Calculated properties

- monoclinic tantalum vanadium carbide Ta5VC6 (space group C2/m, monoclinic), compare: elements: PBEsol V0 (PBEsol) 10.64 Å3/atom, formation energy calculated with the PBEsol functional -0.631 eV atom⁻¹, largest atomic magnetic moment calculated with the PBEsol functional 0.00 μ_B
- orthorhombic hafnium tantalum silicide HfTa3Si2 (space group Fmm2, orthorhombic), compare: mixture: PBEsol V0 (PBEsol) 16.31 Å3/atom, formation energy calculated with the PBEsol functional -0.646 eV atom⁻¹
- Ta5Al3C (space group P63/mcm), compare: mixture: PBEsol V0 (PBEsol) 15.22 Å3/atom, formation energy calculated with the PBEsol functional -0.362 eV atom⁻¹
- cubic intermetallic Ba3Ir4In4 (space group I-43m, cubic), compare: mixture: PBEsol V0 (PBEsol) 25.27 Å3/atom, formation energy calculated with the PBEsol functional -0.309 eV atom⁻¹
- tetragonal cobalt aluminum silicide Co3Al2Si (space group P4/mmm, tetragonal), compare: elements: PBEsol V0 (PBEsol) 10.98 Å3/atom, formation energy calculated with the PBEsol functional -0.629 eV atom⁻¹, largest atomic magnetic moment calculated with the PBEsol functional 0.48 μ_B
- tetragonal Ca2O7Si2Zn (space group P-42_1m, tetragonal), compare: mixture: PBEsol V0 (PBEsol) 12.61 Å3/atom, formation energy calculated with the PBEsol functional -2.812 eV atom⁻¹ [measured: volume = 12.80 Å³/atom (diffraction)]
- orthorhombic barium indium antimonide BaIn2Sb4 (space group Pnma, orthorhombic), compare: mixture: PBEsol V0 (PBEsol) 31.71 Å3/atom, formation energy calculated with the PBEsol functional -0.376 eV atom⁻¹
- hexagonal intermetallic Zr6CoAl2 (space group P-62m, hexagonal), compare: mixture: PBEsol V0 (PBEsol) 19.52 Å3/atom, formation energy calculated with the PBEsol functional -0.352 eV atom⁻¹, largest atomic magnetic moment calculated with the PBEsol functional 0.00 μ_B
- orthorhombic intermetallic LiSr2Zn (space group Amm2, orthorhombic), compare: mixture: PBEsol V0 (PBEsol) 32.90 Å3/atom, formation energy calculated with the PBEsol functional -0.058 eV atom⁻¹
- tetragonal hafnium tantalum nitride HfTa2N (space group P4/nmm, tetragonal), compare: mixture: PBEsol V0 (PBEsol) 14.82 Å3/atom, formation energy calculated with the PBEsol functional -0.900 eV atom⁻¹
- orthorhombic AsCV3 (space group Cmcm, orthorhombic), compare: mixture: PBEsol V0 (PBEsol) 11.73 Å3/atom, formation energy calculated with the PBEsol functional -0.596 eV atom⁻¹ [measured: volume = 12.21 Å³/atom (diffraction)]
- VSe5 (space group Cmcm), compare: elements: PBEsol V0 (PBEsol) 23.63 Å3/atom, formation energy calculated with the PBEsol functional -0.362 eV atom⁻¹, largest atomic magnetic moment calculated with the PBEsol functional 0.89 μ_B
- Heusler Au2InZr (space group Fm-3m, cubic), compare: mixture: PBEsol V0 (PBEsol) 18.95 Å3/atom, formation energy calculated with the PBEsol functional -0.507 eV atom⁻¹ [measured: volume = 19.05 Å³/atom (diffraction)]
- triclinic lutetium niobium vanadium carbide Lu7Nb8VC16 (space group P-1, triclinic), compare: mixture: PBEsol V0 (PBEsol) 11.90 Å3/atom, formation energy calculated with the PBEsol functional -0.571 eV atom⁻¹
- L21 AlNi2Sc, compare: mixture: PBEsol V0 (PBEsol) 13.37 Å3/atom, formation energy calculated with the PBEsol functional -0.637 eV atom⁻¹
- orthorhombic strontium nickel arsenide SrNi5As3 (space group Cmcm, orthorhombic), compare: elements: PBEsol V0 (PBEsol) 14.65 Å3/atom, formation energy calculated with the PBEsol functional -0.560 eV atom⁻¹